Q: What does LDA give for a neutral Cu-on-Ag antisite (site 2 of 3) in Ag6Cu in I4/mmm (35-atom cell, Cu-rich) (remark: doubtful: it includes the strain energy of another functional's geometry)?
A: The formation energy is 0.67 eV.

Task: estimate the SevenNet-l3i5 (machine-learned potential) result for Fe replacing Ni (Fe_{Ni}) (11-fold site) in Ni₂Ge in P6₃/mmc, no. 194 (1 of 24 replaced).
Answer: substitution energy 0.49 eV

Q: What does HISS give for the Mg₃BN₃ (110) surface in P4/mmm, no. 123 (thickness t = 8.7 Å)?
A: The electron affinity is 2.53 eV.

Task: estimate the vdW-DF2 result for the SrNi₂Ge₂ (101) surface in I4/mmm, no. 139 (thickness t = 11.5 Å).
Answer: density of states within about 0.2 eV of the Fermi level 0.669 states/eV per atom

Q: What does LDA give for a neutral Mg antisite on the S site (Mg_{S}) in kononovite (NaMgSO₄F) (32 atoms per supercell, pure elements as reference) (remark: doubtful: it includes the strain energy of another functional's geometry)?
A: The formation energy is 6.20 eV.

Q: What does HSE06 give for ThCl4 in I41/a?
A: The calculated band gap is 5.42 eV.

Task: estimate the r²SCAN result for a neutral Ca vacancy defect (Vac_{Ca}) in Ca₂Ag₄Al₅ in Fmmm, no. 69 (33-site supercell).
Answer: mean outward shift of the defect site's first shell of neighbours -0.049 Å and largest shift of a host atom 0.195 Å

Q: What does r²SCAN give for the TaNbMo₂ (110) surface in P4/mmm, no. 123 (thickness t = 6.8 Å)?
A: The surface energy is 2.93 J/m².

Q: What does HSE06 give for a neutral Si vacancy (3-fold site) in CaLa2Cu4Si4 in Immm (33-atom cell, from the pure elements) (remark: doubtful: it includes the strain energy of another functional's geometry)?
A: The formation energy is 2.10 eV.

Q: What does HISS give for Pd₅Ag₂Te in I4mm, no. 107?
A: The density of states within about 0.4 eV of the Fermi level is 0.251 states/eV per atom.

Task: estimate the r²SCAN result for Mn replacing Mg (Mn_{Mg}) (9-fold site) in Ba₃CaMg₄ in P4/mmm, no. 123 (1 of 16 replaced).
Answer: lattice constant a 4.253 Å, lattice constant c 17.18 Å, mean distance from the doped site to its 9 nearest neighbours 3.550 Å and change in volume per atom -0.655 %

Task: estimate the LDA result for Ti₂Nb₂CN₃ in P4/mmm, no. 123 (remark: doubtful: it includes the strain energy of another functional's geometry).
Answer: formation energy -1.71 eV per atom

Task: estimate the HSEsol result for the Ca₂Hf₃O₈ (100) surface in C2/m, no. 12 (thickness t = 15.7 Å).
Answer: calculated smallest direct gap 4.772 eV

Task: estimate the HSE06 result for a neutral In vacancy defect (Vac_{In}) (site 2 of 5) in In₅GaP₅Sb in Pmm2, no. 25 (24 atoms per supercell, pure elements as reference) (remark: doubtful: it includes the strain energy of another functional's geometry).
Answer: formation energy 2.84 eV

Q: What does PBEsol give for a neutral Cu interstitial (Cuᵢ) in InGa₆Sb₇ in R3m, no. 160 (42 atoms per supercell, pure elements as reference) (remark: doubtful: it relaxed to a cell whose proportions differ from the given one's by over 8%)?
A: The formation energy is 1.25 eV.

Task: estimate the HSE06 result for the AuCu₃In (001) surface in Imma, no. 74 (thickness t = 6.4 Å) (remark: doubtful: it includes the strain energy of another functional's geometry).
Answer: surface energy 1.09 J/m²

Q: What does PBEsol give for Ge replacing Ni (Ge_{Ni}) in Ba₃NiO₄ in R3̄c, no. 167 (1 of 4 replaced)?
A: The substitution energy is -1.62 eV.

Task: estimate the Stillinger-Weber (force field) result for Cd₄HgS₂Se₃ in R3m, no. 160.
Answer: lowest optical phonon at the zone centre (negative if imaginary) 38.05 cm⁻¹

Q: What does r²SCAN give for the LuCuAs₂ (100) surface in P4/nmm, no. 129 (thickness t = 9.5 Å)?
A: The calculated band gap is 0.00 eV.

Task: estimate the LDA result for the orthorhombic LaYO₃ (100) surface in Pnma, no. 62 (thickness t = 12.1 Å).
Answer: ionization energy 5.52 eV

Task: estimate the r2SCAN+SOC result for As replacing Ge (As_{Ge}) in PdGeS in Pca2₁, no. 29 (1 of 8 replaced).
Answer: calculated gap between filled and empty levels 0.000 eV

Task: estimate the BEEF-vdW result for a neutral Al antisite on the Rh site (Al_{Rh}) in Rh₂CuAl in P4/mmm, no. 123 (32-site supercell).
Answer: density of states within about 0.4 eV of the Fermi level 0.692 states/eV per atom

Task: estimate the HSE06 result for O replacing N (O_{N}) (6-fold site) in Ca₃NbN₃ in Cmcm, no. 63 (1 of 12 replaced) (remark: doubtful).
Answer: net spin moment of the cell 0.003 μB and largest spin moment on one atom 0.050 μB

Task: estimate the SevenNet-0 (machine-learned potential) result for Ba₂ZnAsBi in P2₁/m, no. 11.
Answer: elastic Debye temperature 141.4 K

Task: estimate the vdW-DF-cx+U result for W substituting for Cu in delafossite CuInO2 in R-3m (1 in 7).
Answer: largest spin moment on one atom 0.568 μB

Q: What does HSE06 give for a neutral Si vacancy defect (Vac_{Si}) (site 2 of 4) in ZrMoSi₄C₆ in Pmm2, no. 25 (48 atoms per supercell, pure elements as reference) (remark: doubtful: it includes the strain energy of another functional's geometry)?
A: The formation energy is 6.09 eV.

Q: What does r²SCAN give for Sb replacing Se (Sb_{Se}) (next to 4 Cu) in Cu₄TeSe₅ in Pmmn, no. 59 (1 of 20 replaced)?
A: The density of states within about 0.4 eV of the Fermi level is 0.553 states/eV per atom.

Q: What does r²SCAN give for the SrCa₅Zn₄ (101) surface in P4/mmm, no. 123 (thickness t = 10.8 Å)?
A: The mean distance to the nearest neighbour is 3.088 Å, the distance between the film's outermost nuclei is 9.933 Å and the shortest distance between two atoms is 2.584 Å.

Q: What does r2SCAN+rVV10 give for a free-standing 2D crystal of SnSe in P2₁/m, no. 11 (layer count 4) (remark: doubtful: the cells may differ in a second way, such as a distortion that only some of them made, so their differences needn't come from the stated change)?
A: The electron affinity is 3.59 eV.
Experimentally, SnSe (orthorhombic (GeS-type, Pnma)) has an electron affinity of 4.03 eV ((100) face, photoemission plus optical absorption).

Q: What does r²SCAN give for Ge replacing vanadium (Ge_{V}) in CsVCl₆ in F4̄3m, no. 216 (1 of 4 replaced)?
A: The net spin moment of the cell is 1 μB and the largest spin moment on one atom is 0.115 μB.

Task: estimate the LDA result for the MnCoPt₂Ni₂ (001) surface in P2/m, no. 10 (thickness t = 12.7 Å).
Answer: density of states within about 0.2 eV of the Fermi level 1.212 states/eV per atom, spin polarisation near the Fermi level -11.27 % and largest spin moment on one atom 3.408 μB

Q: What does r²SCAN give for the Rb₂AgRhCl₆ (101̄0) surface in P3̄m1, no. 164 (thickness t = 12.0 Å)?
A: The ionization energy is 5.22 eV.